Formula & Symmetry & System & measured & Method & Remark & Volume [Å³ per atom] \\
\hline
C28H16S2 & P21/c & at a pressure of 3 GPa & C28H16S2 (P21/c) at ambient pressure: volume 10.14 Å³/atom (113 K, diffraction) & PET-OMAD-S+D3(BJ) (machine-learned potential) & - & 8.3 \\
C4H9PO4Se & Pc & - & - & r2SCAN+D3(BJ)-ATM & - & 11.1 \\
MnCo2Ni & P4/mmm & - & - & PBEsol & not the ground state; doubtful & 10.1 \\
HfAuZn4 & F-43m & - & - & r2SCAN & - & 15.6 \\